According to TASK, HoNaO2 [#166] has a largest on-site spin moment of 3.863 Bohr magnetons.
According to LDA, WS2F2 [#63] has a theoretical direct gap E_g,dir of 1.299 eV.
According to r2SCAN, Ni4In [#71] (with the lattice vectors of PtNi4) has a theoretical E_gap of 0.00 eV.
According to PET-MAD-S 1.6 (machine-learned potential), BePbSn2As4 [I-4] has a formation energy per atom of -0.02 eV atom⁻¹.
According to M05, Au2SiSe3 [#9] has a theoretical direct gap E_g,dir of 2.997 eV.
According to r2SCAN+D3(BJ), C14H12N2O4 [#2] (1.5 GPa) (remark: doubtful: the cell's symmetry or starting geometry may have kept it from a lower structure) has a volume per atom of 8.4 Å3/atom. Experimentally, C14H12N2O4 (P-1) at ambient pressure has a volume of 9.71 Å³/atom (173 K, diffraction).
At the SevenNet-0 (machine-learned potential) level, La4GeTeSe2 [#139] shows an elastic tensor component C44 of 7.85 GPa, a ν (Hill average) of 0.359, a polycrystalline longitudinal sound velocity of 3.673 km/s, a S-wave velocity of the polycrystalline material of 1.721 km/s and a θ_D from the mean sound velocity of 184.6 K.
At the PBEsol level, MnLiNaS2 [#8] shows a volume per atom of 18.1 Å3/atom.
At the PBEsol level, Cd4Rh2Mn [#123] shows a S-wave velocity of the polycrystalline material of 1.817 km/s and a θ_D from the mean sound velocity of 233.1 K.
According to HSE06+D3(BJ), CdBrI [P63mc] (at 4 GPa) has a theoretical E_gap of 3.14 eV.
At the PBEsol level, CoRuAl [P3m1] shows a DOS near E_F (about ±0.2 eV) of 0.976 states/eV per atom, a spin polarisation of the electronic states near the Fermi level of -31.42 %, a modulus of rigidity (Hill average) of 100.2 GPa, an aggregate Young's modulus Y (VRH) of 256.3 GPa, an elastic tensor component C11 of 341.1 GPa and an elastic tensor component C12 of 137.6 GPa.
According to r2SCAN, AlCuHf4 [#123] has a formation energy per atom of -0.21 eV atom⁻¹.
According to r2SCAN, PdFe3Ir3 [#63] has a volume per atom of 13.6 Å3/atom.
According to PBEsol, CdMg7 [#187] has a volume per atom of 21.9 Å3/atom.
According to PET-MAD-S 1.6 (machine-learned potential), Ag5Pd4 [#12] has a formation energy per atom of -0.04 eV atom⁻¹.
According to HSE06, CuC2N3 [#62] (12 GPa) has a theoretical E_gap of 3.13 eV.
According to HSEsol+SOC, GaTi3C [#221] has a DOS near E_F (about ±0.2 eV) of 0.431 states/eV per atom, a modulus of rigidity (Hill average) of 118.8 GPa, an aggregate Young's modulus Y (VRH) of 292.7 GPa, an elastic tensor component C11 of 392.2 GPa, an elastic tensor component C12 of 76.76 GPa and an elastic tensor component C44 of 98.14 GPa.
According to MS0, YbSe [#221] has a volume per atom of 22.7 Å3/atom. Experimentally, YbSe (Fm-3m) has a volume of 22.67 Å³/atom (diffraction).
At the MACE-MPA-0 (machine-learned potential) level, BiLa6SbO6 [#8] shows a B_0 of 75 GPa.
According to HLE17, FeO4 [#15] (1.5 GPa) has a median optical excitation energy of 1.997 eV.
At the GAM level, LiLaCaSSe2 [#63] shows a formation energy per atom of -1.45 eV atom⁻¹.
According to HSE06, LuYH2O2S2 [#6] (+2.4% equibiaxial strain in (001)) has a conduction-band effective mass of 1.30 m₀.
According to r2SCAN, hexagonal Gd2O3 [#164] (+1.5% (10-10) biaxial strain, out-of-plane dimension fixed) has a theoretical E_gap of 4.06 eV. Experimentally, unstrained Gd2O3 (Ia-3) has a band gap of 5.4 eV (at an unstated temperature).
According to r2SCAN+D4, C8H10N14O4 [P-1] (+2% biaxial strain in the (001) plane) has a volume per atom of 10.0 Å3/atom. Experiment gives unstrained C8H10N14O4 (P-1) a volume of 9.96 Å³/atom (150 K, diffraction).
According to PBE0, RhKSe2 [#166] has a theoretical direct gap E_g,dir of 2.647 eV.
According to r2SCAN, MoSr2O5 [#107] has a conduction-band effective mass of 3.35 m₀.
At the HSE06+D3 level, C2H6O6 [#14] (1.5 GPa) shows a volume per atom of 7.7 Å3/atom. In the lab, C2H6O6 (P21/c) at ambient pressure shows a volume of 8.77 Å³/atom (diffraction).
At the PET-MAD-S 1.6 (machine-learned potential) level, PbNaSeF [#129] (remark: doubtful: the cell is unstable against strain in DFT) shows an elastic tensor component C11 of 74.85 GPa, an elastic tensor component C12 of 27.21 GPa, an elastic tensor component C13 of 30.28 GPa, an elastic tensor component C33 of 61.62 GPa and an elastic tensor component C44 of -99.81 GPa.
According to PBEsol, Zn2Ni9Fe [#123] (-1% equibiaxial strain in (001)) has a volume per atom of 10.7 Å3/atom.
According to r2SCAN, AuZr3 [#123] has a volume per atom of 21.6 Å3/atom. In experiments on AuZr3 (Pm-3n), the volume is 20.64 Å³/atom (diffraction).
According to PET-MAD-S 1.6 (machine-learned potential), Ga4BAs4Sb [#160] has a formation energy per atom of -0.18 eV atom⁻¹.
According to rev-vdW-DF2, MoNbS4 [#160] (3 GPa) has a volume per atom of 17.3 Å3/atom.